{"formula": "β-Ga2Se3", "sg": "Cc", "xc": "r2SCAN", "formation enthalpy [eV per atom]": -0.70, "lab value": "Ga2Se3 (phase not stated): formation enthalpy = -406 kJ/mol"}
{"formula": "Li2GeO3", "sg": "Cmc2_1", "xc": "r2SCAN+D4", "compression modulus [GPa]": 78}
{"formula": "MgAgAs-type PdErSb", "xc": "vdW-DF3-opt2", "cell volume per atom [Å3/atom]": 23.0}
{"formula": "UO", "sg": "Fm-3m", "xc": "HSE06", "cell volume per atom [Å3/atom]": 14.6, "lab value": "volume = 14.89 Å³/atom (diffraction)"}
{"formula": "rock-salt NbC", "sg": "Fm-3m", "xc": "PBE+D3", "magnetic moment [μ_B/atom]": 0.00}
{"formula": "ZnCr2Se4", "sg": "Fd-3m", "xc": "r2SCAN0", "magnetic moment [μ_B/atom]": 0.86, "lab value": "saturation moment per atom = 0.8571 μB (spinel, 2 K, magnetisation)"}
{"formula": "cubic BAs", "sg": "F-43m", "xc": "r2SCAN", "cohesive energy [eV per atom]": 4.61}
{"formula": "strontium gold silicide SrAuSi3", "sg": "I4mm", "xc": "rev-vdW-DF2", "lattice constant a [Å]": 4.447, "lattice parameter c [Å]": 9.851, "lab value": "a = 4.409, c = 9.947 Å"}
{"formula": "chalcopyrite InLiTe2", "sg": "I-42d", "xc": "B3LYP", "cell volume per atom [Å3/atom]": 34.8}
{"formula": "rutile TiO2", "xc": "BLYP", "cell volume per atom [Å3/atom]": 10.9, "lab value": "volume = 10.41 Å³/atom (diffraction)"}
{"formula": "cubic MnKF3", "xc": "r2SCAN", "lattice constant a [Å]": 4.184, "lab value": "a = 4.19 Å (perovskite, cubic or pseudocubic perovskite cell)"}
{"formula": "rock-salt InTe", "xc": "r2SCAN+rVV10", "remark": "the same as its TO mode, since it is a metal in this method", "Γ-point LO phonon wavenumber [1/cm]": 88.3}
{"formula": "copper zinc tin sulfide Cu2ZnSnS4", "sg": "I-4", "xc": "optB86b-vdW", "calculated lowest direct bandgap [eV]": 0.09}
{"formula": "hcp Zr", "xc": "LAK", "compression modulus [GPa]": 92, "lab value": "bulk modulus = 91.1 GPa"}
{"formula": "Tm2CdS4", "sg": "Fd-3m", "xc": "HSEsol", "remark": "4f levels left out", "calculated VBM–CBM gap [eV]": 1.99, "lab value": "band gap = 2.4 eV (spinel)"}
{"formula": "monoclinic NaSbS2", "sg": "C2/c", "xc": "r2SCANh", "formation enthalpy [eV per atom]": -0.81}
{"formula": "NaCl-type YbSe", "xc": "r2SCAN", "rigidity modulus μ of the isotropic aggregate [GPa]": 44.5, "effective isotropic Young modulus Y [GPa]": 106, "isotropic Poisson ratio ν": 0.194, "C11 [GPa]": 151, "C12 [GPa]": 11.5, "C13 [GPa]": 11.5}
{"formula": "SrB4O7", "sg": "Pmn21", "xc": "HSEsol", "cell volume per atom [Å3/atom]": 8.2, "lab value": "volume = 8.37 Å³/atom (diffraction)"}
{"formula": "MoNa3O4Cl", "sg": "P4/nmm", "case": "r²SCAN-relaxed geometry", "xc": "HSE06", "calculated lowest direct bandgap [eV]": 5.91}
{"formula": "benitoite-type TiBaSi3O9", "case": "r²SCAN-relaxed geometry", "xc": "RPA", "compression modulus [GPa]": 122, "lab value": "bulk modulus = 117.9 GPa (benitoite, low-pressure hexagonal, single crystal, single-crystal X-ray diffraction compression)"}
{"formula": "Y2Mo4O15", "sg": "P21/c", "xc": "rev-vdW-DF2", "formation enthalpy [eV per atom]": -2.55}
{"formula": "FeLa4Sb2S10", "sg": "Pbcm", "xc": "revPBE+D3", "spin contribution to the Fe magnetic moment [Bohr magnetons]": 2.92}
{"formula": "pyrite-type NiSe2", "sg": "Pa-3", "xc": "AM05", "lattice constant a [Å]": 5.821, "lab value": "a = 5.96 Å (powder)"}
{"formula": "NaCaB5O6(OH)6·5H2O", "sg": "P-1", "xc": "HSEsol", "cell volume per atom [Å3/atom]": 8.2, "lab value": "volume = 8.61 Å³/atom (diffraction)"}
{"formula": "zinc-blende ZnS", "sg": "F-43m", "xc": "LDA", "lattice constant a [Å]": 5.297, "lab value": "a = 5.4 Å (sphalerite 3C, cubic cell)"}
{"formula": "rock-salt CsF", "xc": "BEEF-vdW", "rigidity modulus μ of the isotropic aggregate [GPa]": 8.72, "effective isotropic Young modulus Y [GPa]": 22.6, "isotropic Poisson ratio ν": 0.294, "C11 [GPa]": 33.8, "C12 [GPa]": 10.5, "C13 [GPa]": 10.5, "lab value": "shear modulus = 9.61 GPa (NaCl structure, polycrystal, 298 K, Voigt-Reuss-Hill average of single-crystal constants, from single-crystal elastic constants), Young's modulus = 25.41 GPa (NaCl structure, polycrystal, 298 K, Voigt-Reuss-Hill average of single-crystal constants, from single-crystal elastic constants), Poisson's ratio = 0.318 (Voigt-Reuss-Hill average of Haussühl's measured elastic constants), C11 = 44.06 GPa (NaCl structure), C12 = 13.8 GPa (NaCl structure)"}
{"formula": "KZn4(BO3)3", "sg": "P2/c", "xc": "r2SCAN", "lattice constant a [Å]": 6.891, "unit-cell edge length b [Å]": 4.990, "lattice parameter c [Å]": 12.508, "∠(a, c) [deg]": 92.81}
{"formula": "spinel ZnGa2O4", "sg": "Fd-3m", "case": "on the r2SCAN structure", "xc": "r2SCAN with independent particles and HSE06's gap, where absorption reaches 1 per μm", "remark": "by direct transitions alone, 0.21 eV above the indirect gap", "calculated optical bandgap (Eg^opt) [eV]": 4.61}
{"formula": "copper iron sulfide CuFeS2", "sg": "I-42d", "xc": "HSE06+D3", "remark": "D3 may have made this false; the highest of several in any direction", "Γ-point LO phonon wavenumber [1/cm]": 415}
{"formula": "NaBrO3", "sg": "P213", "xc": "revTPSS", "formation enthalpy [eV per atom]": -0.54, "lab value": "formation enthalpy = -334 kJ/mol (298 K)"}
{"formula": "Li2Mo2O11Se2", "sg": "Pmn2_1", "xc": "HSE06+D3", "lattice constant a [Å]": 8.201, "unit-cell edge length b [Å]": 16.469, "lattice parameter c [Å]": 19.017}
{"formula": "gadolinium scandium sulfide GdScS3", "sg": "Pnma", "xc": "r2SCANh", "calculated lowest direct bandgap [eV]": 2.85, "lab value": "band gap = 2.1 eV (optical band gap)"}